First-principles data

PBE run on Co2 Mo1 O8 W1 (space group P2), -2.4% uniaxial strain along [100] finished: net magnetic moment = 0.50 μB per atom
PBE+U run on Cu2 F7 Fe1 In1 (space group Imma) finished: net magnetic moment = 0.00 μB per atom
PBEsol run on NiAs-type chromium(II) telluride finished: net magnetic moment = 1.91 μB per atom [measured: saturation moment per atom = 1.2 μB (hexagonal pyrrhotite structure, 0 K)]
PBEsol run on Co1 Fe1 Ni1 (space group P3m1), -1% uniaxial strain along [0001] finished: net magnetic moment = 1.54 μB per atom [measured: unstrained Fe0.333Co0.333Ni0.333 (alloy, Fm-3m): saturation moment per atom = 1.702 μB (5 K, SQUID magnetometry)]
PBE+U run on Co3 O6 Rh1 (space group Pc) finished: net magnetic moment = 0.60 μB per atom
r2SCAN run on B2 CoGa finished: net magnetic moment = 0.19 μB per atom
PBEsol run on ThCr2Si2-type CeNi2As2 (remark: doubtful) finished: net magnetic moment = 0.05 μB per atom
PBE run on Fe1 Nb1 O6 Pb2 (space group Amm2), on the lattice of Ba2FeNbO6 finished: net magnetic moment = 0.44 μB per atom
PBE+U run on As1 Li1 O4 V1 (space group Cmcm) finished: net magnetic moment = 0.00 μB per atom
r2SCAN run on Ag2 Al1 Co2 Ga1 O6 (space group Pmm2), +2.4% biaxial strain in the (001) plane (remark: not the ground state) finished: net magnetic moment = 0.52 μB per atom
r2SCAN run on Ba3 Co1 Mn1 O6 (space group R-3c) finished: net magnetic moment = 0.36 μB per atom
r2SCAN run on Ba2 Nb1 O6 Ru1 (space group P4/mmm) finished: net magnetic moment = 0.12 μB per atom